Simulation summary

MnFe₂Co₃ (space group #123)
functional: r2SCAN
G-modulus: 126 GPa
Young's modulus of elasticity: 315 GPa

ScAlP2 (space group P3m1)
functional: the study of doping limits (r2SCAN, against HSE06's band edges)
p-type Fermi level limit above E_v: 0.39 eV
n-type doping limit (E_CBM − E_F): -0.51 eV

AlHf6Ge13O38(AsO4) (space group P-1)
functional: r2SCAN
total magnetic moment per atom: 0.00 μB/atom

Cs₆RhPd₂₃Te₁₂ (space group #71)
functional: r2SCAN
remark: the magnetic order is undecided
total magnetic moment per atom: 0.05 μB/atom

ordered In₀.₅Al₀.₅Sb₀.₁₂₅As₀.₈₇₅ (space group #3), H interstitial defect
functional: r2SCAN+rVV10, against HSE06's band edges
position of the defect's donor level below E_CBM: 0.64 eV
acceptor transition level relative to the valence band maximum: 0.73 eV
depth of the defect's deepest level from the nearer band edge: 0.64 eV
formation energy of H_i⁺ at the VBM: 1.11 eV

Mg₃Ta₄O₁₂F₂ (space group #143)
functional: r2SCAN
ρ_calc: 7.06 g/cm³
formation energy with respect to competing phases: 77 meV atom⁻¹
cohesive energy: 6.63 eV per atom

TiVB3 (space group Cmcm), (151) surface
functional: r2SCAN
electron work function: 4.22 eV

NaInMo₂O₈ (space group #82)
functional: r2SCAN+rVV10
E_f: -2.14 eV per atom

Hf₂V₆O₁₉ (space group #87)
functional: HSE06
E_f: -2.63 eV per atom

LuAuS₂ (011̄2) (space group #166)
functional: r2SCAN
γ_surf: 0.46 J/m²

KIr₄Zn₂As₂ (space group #123)
functional: r2SCAN
ρ_calc: 11.18 g/cm³
formation energy with respect to competing phases: 101 meV atom⁻¹
cohesive energy: 4.53 eV per atom
total density of states (TDOS) at E_F: 0.42 per eV per atom

AgCuSiSe₃ (space group #9)
functional: HSE06
calculated E_gap: 1.35 eV

CsNaUS₃ (space group #63)
functional: r2SCAN+rVV10
ρ_calc: 4.76 g/cm³
formation energy with respect to competing phases: 110 meV atom⁻¹
cohesive energy: 4.46 eV per atom

Ta₉Nb₃In₅C₈ (space group #25)
functional: PBEsol
total magnetic moment per atom: 0.00 μB/atom

Pb2Al3O6 (space group C2/c)
functional: r2SCAN
volume per atom: 13.6 Å³ per atom

WIr4Bi (space group I4/mmm)
functional: r2SCAN
ρ_calc: 17.76 g/cm³
formation energy with respect to competing phases: 84 meV atom⁻¹
cohesive energy: 6.63 eV per atom
total density of states (TDOS) at E_F: 0.35 per eV per atom

CsOH·3H₂O (space group #14)
functional: r2SCAN+rVV10
E_f: -1.22 eV per atom

Ag₂Te₂S (001) (space group #12)
functional: r2SCAN
O adsorption energy (r2SCAN): 1.84 eV
*OH adsorption energy ΔE from r2SCAN: 0.80 eV
r²SCAN adsorption energy difference ΔE_O − ΔE_OH: 1.04 eV

Hf6Al3Ge4Si3Te2 (space group I-4m2)
functional: r2SCAN+rVV10
volume per atom: 18.5 Å³ per atom

Sn(OH)F (space group #19)
functional: r2SCAN+rVV10
G-modulus: 8 GPa
Young's modulus of elasticity: 21 GPa

Ca₃GaN₃ (space group #176)
functional: a learned potential, on slabs that it relaxed and DFT didn't
mean surface energy γ of the equilibrium morphology (slabs relaxed by ML force field, not by DFT): 1.06 J/m²
Wulff area fraction of the main facet family from slabs relaxed with a machine-learning potential but not with DFT: 40 %
flatness of the equilibrium crystal shape from slabs relaxed with a machine-learning potential rather than DFT: 1.51
elongation of the equilibrium crystal shape from slabs relaxed with a machine-learned potential rather than DFT: 1
ECS sphericity from MLFF-relaxed slabs without DFT relaxation: 0.88

CsBa6HfRu4O18 (space group P3m1)
functional: HSE06
calculated smallest direct band-gap energy E_g,dir: 1.47 eV

Pd11S2 (space group P-4m2)
functional: r2SCAN
remark: the magnetic order is undecided
maximum local magnetic moment: 0.22 μB
spontaneous magnetization: 0.07 T
Fermi-level spin polarization magnitude: 30 %
min(E_non-FM) − E_FM: 0.0 meV per magnetic atom

ZrSnO₃ (space group #14), N-for-O substitution
functional: the study of a defect in DD-RSH-CAM (in r2SCAN+rVV10's lattice)
defect acceptor level above the VBM (DD-RSH-CAM): 0.40 eV
deepest defect level from the nearest band edge (DD-RSH-CAM): 0.40 eV

Gd₂Zr₂O₇ (space group #38)
functional: r2SCAN
maximum local magnetic moment: 6.86 μB
spontaneous magnetization: 0.00 T
min(E_non-FM) − E_FM: -2 meV per magnetic atom

Fe₅Ga₂Si (100) (space group #139)
functional: r2SCAN
γ_surf: 1.73 J/m²

rock-salt WC
functional: r2SCAN
volume per atom: 10.4 Å³ per atom
experiment: WC (P-6m2): volume = 10.32 Å³/atom (diffraction)

NiSc2TiO6 (space group R3)
functional: r2SCAN+U
E_f: -3.17 eV per atom

Rb₂CdSn₂S₄ (space group #45)
functional: r2SCAN
E_f: -0.87 eV per atom

Au₂Al₃Bi (space group #166)
functional: r2SCAN
total magnetic moment per atom: 0.00 μB/atom

Zr₂TiN₄ (space group #227)
functional: r2SCAN
calculated smallest direct band-gap energy E_g,dir: 0.93 eV

Hf₃N₄ (space group #13)
functional: r2SCAN
calculated smallest direct band-gap energy E_g,dir: 1.10 eV
experiment: Hf3N4 (I-43d): band gap = 1.8 eV (at an unstated temperature, by x-ray absorption and emission)